First-principles data

At the WC level, ordered Hf₀.₅Ti₀.₅Au in P4mm, tetragonal shows a density of states within about 0.2 eV of the Fermi energy of 0.511 states/eV per atom and a mean Fermi speed of 4.438 10⁵ m/s.

According to r²SCAN, F₆FeV in Fm3̄m, cubic (lattice fixed to that of FeNbF₆) has a largest atomic spin magnetic moment of 4.197 Bohr magnetons.

According to HSE06+D3, S₂Se in P1, triclinic has a theoretical direct band gap of 3.266 eV.

According to SCAN, L12 Co₃Ta in Pm3̄m, cubic (ε_biax = +0.75% in the (001) plane) has a cell volume per atom of 11.6 Å³/atom. When unstrained Co3Ta (Pm-3m) is measured, the volume is 12.36 Å³/atom (diffraction).

At the PBE0 level, Ga₃In₂P₄Sb in R3m, rhombohedral (ε_biax = +0.8% in the (0001) plane) shows a cell volume per atom of 24.4 Å³/atom.

According to PBEsol, Cd₃STe₃Zn in Cm, monoclinic has a compression modulus of 48 GPa.

At the rVV10 level, Hf2S2SeTe in P3m1 shows a softest optical mode frequency at q = 0 (negative if unstable) of 21.27 cm-1.

At the r²SCAN level, Ag₃Cu in P6̄m2, hexagonal shows a cell volume per atom of 16.0 Å³/atom.

According to OFR2, BaIO₆Tl in P312, trigonal has a cell volume per atom of 16.6 Å³/atom.

According to PBEsol, β-cristobalite O₂Si in I4̄2d, tetragonal (shear strain of +4.5% between the [110] and [001] directions) (remark: without LO-TO splitting) has a maximum zone-center phonon frequency (no LO-TO splitting) of 1105 cm-1. Experiment gives unstrained O2Si (rutile (stishovite), P42/mnm) a highest zone-centre phonon of 967 cm⁻¹ (Raman scattering).

At the rVV10 level, ReS₂Se₂Sn in P6̄m2, hexagonal (remark: without LO-TO splitting) shows a maximum zone-center phonon frequency (no LO-TO splitting) of 320 cm-1.

At the PBEsol level, Mg₃S₃Se₂Zn₂ in Cm, monoclinic shows an electron effective mass of 0.19 m_e.

At the LDA level, B₂KO₆Sb in R3̄, rhombohedral (remark: doubtful: it includes the strain energy of another functional's geometry) shows a formation energy of -2.38 eV atom⁻¹.

According to PBEsol, Ag2Pd2Al3 in Imm2 has a cell volume per atom of 15.2 Å³/atom.

At the HSEsol+SOC level, ordered Mg₀.₅Zn₀.₅Te in I4̄2d, tetragonal (ε_biax = +0.5% in the (110) plane) shows a theoretical direct band gap of 2.384 eV, a strain energy per atom of 0.360 meV/atom and an avg. in-plane stress (+ = tension) of 0.376 GPa.

At the optB88-vdW level, Nb9Fe2Ru in C2/m shows a density of states within about 0.4 eV of the Fermi energy of 0.838 states/eV per atom.